Simulation summary

| Formula | Space group | System | Method | Result | observed |
|---|---|---|---|---|---|
| Mn6ZnGaN2 | #225 | - | DFT (PBEsol) | atomic volume 10.4 A^3/atom | - |
| HfSnCl8 | P2 | - | SevenNet-0+D3(BJ) (machine-learned potential) | VRH shear modulus G 8.05 GPa; E_Hill 20.00 GPa; highest phonon frequency at q = 0 for the cell used in the calculation 357.0 cm^-1; enthalpy of mixing ΔH_mix from the P2/c end members HfCl4 and SnCl4 -3.946 meV per atom | - |
| BiSb(11-20) surface | #160 | 11.2 Å film | rSCAN | calculated smallest direct gap 0.375 eV | - |
| HfSnS2Te2 | #156 | Ga substitutional on Sn, under -0.5% of biaxial strain in the (0001) plane, 1 in 4 | PBE+D3(BJ) | average DOS within approximately ±0.4 eV of the Fermi level 0.288 states/eV per atom | - |
| Mg3ZnIn2 | #189 | - | DFT (PBE) | a-axis length 5.724 Å; cell length c 4.755 Å; density ρ 4.527 g/cc; mean nearest-neighbour distance 3.020 Å; minimum nearest-neighbour distance 2.990 Å | - |
| quartz (SiO2) | #154 | - | GLLB-SC | calculated smallest direct gap 10.06 eV | SiO2 (P42/mnm): optical gap = 8.75 eV (single crystal, 290 K, optical absorption threshold) |
| YB2C2 | #127 | - | DFT (PBEsol) | average DOS within approximately ±0.4 eV of the Fermi level 0.166 states/eV per atom | - |
| SnGeSi6 | #8 | - | PET-MAD-S 1.6 (machine-learned potential) | bulk elastic modulus 78 GPa | - |